We ran vdW-DF-cx on an atomically thin sheet of monoclinic MoReS2Te2 [Cm, no. 8] (1 layer) (remark: doubtful: it includes the strain energy of another functional's geometry) and found that its formation energy from the elements is -0.21 eV atom⁻¹.

We ran HSE06@PBE on an atomically thin sheet of 4H-PbI2 [P6_3mc, no. 186] (2 layers) and found that its calculated band gap is 3.09 eV. In experiments on PbI2 (P63mc), the optical gap is 2.58 eV (nanostructure, 3 layers, 3 nm, 4 K, exciton photoluminescence peak wavelength).

When the (10-10) surface of MoRuP [P-62m] (10.5 Å film) is calculated with DFT-PBE, the surface energy γ is 2.51 J/m².

We ran DFT (LDA) on tetragonal SnCuO2 [P4mm, no. 99] (remark: doubtful: it relaxed to a cell whose proportions differ from the given one's by over 8%) and found that its N(E) within ~0.2 eV of E_F is 0.469 states/eV per atom and its ⟨v_F⟩ is 3.329 10⁵ m/s.

When a Sr-on-La substitution (next to 3 Au and 4 Pt) in orthorhombic La2PtAu [Amm2, no. 38] (25% Sr) is calculated with r2SCAN+rVV10, the N(E) within ~0.4 eV of E_F is 0.696 states/eV per atom.

We ran DFT-PBE on a (11-20) slab of wurtzite HgSe [P6_3mc, no. 186] (6.5 Å film) (remark: doubtful: it includes the strain energy of another functional's geometry) and found that its surface energy γ is 0.10 J/m².

We ran rev-vdW-DF2 on a Zr-on-Ta substitution in tetragonal AlTaO4 [I4_1md, no. 109] (1 in 6) and found that its calculated largest energy gap near the Fermi level is 2.661 eV and its calculated E_gap (HOMO-LUMO) is 0.000 eV.

We ran HSE06@PBE on a sheet of LiBiBr4 [C2/m] (2 layers) and found that its calculated band gap is 3.27 eV.